| Compound | Symmetry | Case | Functional | Calculated bandgap energy [eV] | experiment |
|---|---|---|---|---|---|
| orthorhombic N2NbOY | Pmc2_1 | - | WC | 2.12 | - |
| tetragonal Na2O4PTl | I-42m | (100)-oriented surface, 8.4 Å thin film | HISS+SOC | 3.54 | - |
| FeRh5Ga4 | P4/mmm | (110) surface, 4.2 Å film | PBEsol+DMFT | 0.00 | - |
| tetragonal Ca3Mg4Sc | P4/mmm | - | r2SCAN+D3(BJ) | 0.00 | - |
| MoTe2 | P-6m2 | sheet, 2 layers | HISS+SOC | 1.21 | MoTe2 (1H hexagonal monolayer, P63/mmc): band gap = 1.9 eV (monolayer, film, 9 K, scanning tunneling spectroscopy) |
| tetragonal Hf2IrSi2 | P4/mbm | (100)-oriented surface, 9.3 Å thin film | optPBE-vdW | 0.00 | - |
| orthorhombic Ru6TaTi5 | Immm | - | HISS | 0.00 | - |
| monoclinic C2Hf2Ti | C2/m | (001)-oriented surface, 11.7 Å thin film | vdW-DF3-opt1 | 0.00 | - |
| Sc2GaAlO6 | R-3 | - | evGW0@r2SCAN | 7.49 | - |
| antifluorite CMg2 | - | (110)-oriented surface, 15.3 Å thin film | HISS | 1.60 | - |
| TaSnS4 | C2/m | sheet, 3 layers | rev-vdW-DF2 | 0.00 | - |
| orthorhombic GaNO2Zn2 | Cmc2_1 | - | LDA | 1.12 | - |